rhombohedral InBAs2 (R3m) by r2SCAN meta-GGA → ρ 5.502 g/cm^3, mean nearest-neighbor separation 2.231 Å, a-axis lattice constant 3.838 Å, cell length c 19.55 Å, average In-site bond length (4 nearest neighbors) 2.551 Å
hexagonal WRuP2Cl2 (P-6m2) by rev-vdW-DF2 → ρ 6.605 g/cm^3, mean nearest-neighbor separation 2.473 Å, a-axis lattice constant 3.021 Å, cell length c 13.29 Å, average Ru-site bond length (6 nearest neighbors) 2.404 Å
Ti2MnSn (Fm-3m) by DFT (PBEsol) (remark: doubtful) → ρ 7.195 g/cm^3, mean nearest-neighbor separation 2.723 Å, a-axis lattice constant 6.288 Å, average Ti-site bond length (8 nearest neighbors) 2.723 Å
rhombohedral La2Au4AgSn (R-3m) by DFT (PBE) → ρ 11.41 g/cm^3, mean nearest-neighbor separation 3.088 Å, a-axis lattice constant 5.099 Å, cell length c 25.06 Å, average Sn-site bond length (14 nearest neighbors) 3.347 Å
hexagonal KSrCO3F (P-6m2) by DFT (PBE) → ρ 2.943 g/cm^3, mean nearest-neighbor separation 1.843 Å, a-axis lattice constant 5.313 Å, cell length c 4.749 Å, average Sr-site bond length (2 nearest neighbors) 2.374 Å [lab value: a = 5.26, c = 4.696 Å]
monoclinic Sc2AlN3 (C2/c) by DFT (PBE) → ρ 4.143 g/cm^3, mean nearest-neighbor separation 2.140 Å, a-axis lattice constant 5.356 Å, b-axis lattice constant 9.372 Å, cell length c 5.359 Å, cell angle beta (conventional cell) 108.7 °
rock-salt scandium nitride (Fm-3m), -0.8% uniaxial deformation along [110] by DFT (PBEsol) → ρ 4.423 g/cm^3, mean nearest-neighbor separation 2.225 Å, minimum first-shell distance around N 2.225 Å, maximum distance from N to its first-shell neighbors 2.236 Å, ⟨ε_⊥⟩ 0.155 % [lab value: unstrained ScN (cubic, Fm-3m): density 4.21 g/cm³ (theoretical (fully dense) density)]
cubic NaSb (Fm-3m) by r2SCAN meta-GGA → ρ 3.982 g/cm^3, mean nearest-neighbor separation 3.113 Å, a-axis lattice constant 6.227 Å, min. NN distance for Na 3.113 Å [lab value: NaSb (monoclinic, P21/c): density 4.03 g/cm³ (calculated density)]
body-centered cubic ruthenium by DFT-LDA → ρ 12.41 g/cm^3, mean nearest-neighbor separation 2.600 Å, a-axis lattice constant 3.002 Å, min. NN distance for Ru 2.600 Å [lab value: Ru (hexagonal, P63/mmc): density 12.3 g/cm³ (298 K)]
SnGeBi2S5 (R3m) by rev-vdW-DF2 → ρ 5.684 g/cm^3, mean nearest-neighbor separation 2.709 Å, a-axis lattice constant 3.965 Å, cell length c 49.54 Å, average S-site bond length (first coordination sphere) 2.821 Å
hexagonal Cs2Zn3N2Se (P6/mmm) by DFT (PBE) → ρ 3.820 g/cm^3, mean nearest-neighbor separation 2.490 Å, a-axis lattice constant 6.335 Å, cell length c 7.115 Å, average Se-site bond length (6 nearest neighbors) 3.658 Å
tetragonal WSnO4 (P4/mmm) by DFT (PBE) → ρ 9.369 g/cm^3, mean nearest-neighbor separation 2.158 Å, a-axis lattice constant 3.561 Å, cell length c 5.124 Å, average W-site bond length (4 nearest neighbors) 2.140 Å
Si (I-43m), +2.4% uniaxial strain along [001] by DFT (PBE) → ρ 2.055 g/cm^3, mean nearest-neighbor separation 2.366 Å, minimum first-shell distance around Si 2.356 Å, maximum distance from Si to its first-shell neighbors 2.428 Å, ⟨ε_⊥⟩ -0.550 % [lab value: unstrained Si (cubic, Fd-3m): density 2.33 g/cm³ (298 K)]
hexagonal AlBNSb (P-6m2) by PBE+D3(BJ) → ρ 4.485 g/cm^3, mean nearest-neighbor separation 2.001 Å, a-axis lattice constant 3.466 Å, cell length c 6.174 Å, average Sb-site bond length (3 nearest neighbors) 2.001 Å
full-Heusler LiIrGa2, +3% biaxial strain parallel to (001) by r2SCAN meta-GGA → ρ 10.12 g/cm^3, mean nearest-neighbor separation 2.626 Å, minimum first-shell distance around Ga 2.626 Å, maximum distance from Ga to its first-shell neighbors 2.626 Å, out-of-plane strain normal to (001) -4.501 %
BaLaBiI8 (C2) by DFT (PBEsol) → ρ 6.002 g/cm^3, mean nearest-neighbor separation 3.259 Å, a-axis lattice constant 9.764 Å, b-axis lattice constant 14.25 Å, cell length c 6.178 Å, cell angle beta (conventional cell) 105.0 °
cubic CaCdCo4O8 (F-43m), -2% biaxial strain parallel to (001) by DFT (PBE) → ρ 5.704 g/cm^3, mean nearest-neighbor separation 1.966 Å, minimum first-shell distance around Co 1.929 Å, maximum distance from Co to its first-shell neighbors 1.971 Å, out-of-plane strain normal to (001) 3.051 %
rhombohedral BAlP2 (R3m) by DFT (PBEsol) → ρ 2.617 g/cm^3, mean nearest-neighbor separation 2.076 Å, a-axis lattice constant 3.504 Å, cell length c 17.86 Å, average B-site bond length (4 nearest neighbors) 2.075 Å
NbMo2N3 (P63/mmc) by r2SCAN meta-GGA → ρ 8.811 g/cm^3, mean nearest-neighbor separation 2.188 Å, a-axis lattice constant 2.876 Å, cell length c 17.20 Å
InGaS2 (I222) by DFT (PBEsol) → ρ 4.682 g/cm^3, mean nearest-neighbor separation 2.542 Å, a-axis lattice constant 6.271 Å, b-axis lattice constant 7.477 Å, cell length c 7.524 Å, average S-site bond length (2 nearest neighbors) 2.401 Å
trigonal NbMoSe3Te (P3m1) by PBE+D3(BJ) → ρ 7.194 g/cm^3, mean nearest-neighbor separation 2.590 Å, a-axis lattice constant 3.403 Å, cell length c 12.74 Å, average Nb-site bond length (6 nearest neighbors) 2.587 Å
tetragonal LaScAl2O6 (P4/mmm) by DFT-LDA → ρ 5.666 g/cm^3, mean nearest-neighbor separation 1.962 Å, a-axis lattice constant 3.660 Å, cell length c 7.302 Å, average Sc-site bond length (12 nearest neighbors) 2.546 Å
trigonal NbSiC2 (P3m1) by r2SCAN meta-GGA → ρ 4.919 g/cm^3, mean nearest-neighbor separation 1.967 Å, a-axis lattice constant 3.210 Å, cell length c 10.97 Å, average Nb-site bond length (4 nearest neighbors) 2.071 Å
alpha-MoSi2 (I4/mmm) by DFT (PBEsol) → ρ 6.347 g/cm^3, mean nearest-neighbor separation 2.586 Å, a-axis lattice constant 3.190 Å, cell length c 7.821 Å, min. NN distance for Mo 2.599 Å [lab value: density 6.27 g/cm³ (tetragonal, theoretical density), a = 3.203, c = 7.89 Å (CaC2 type)]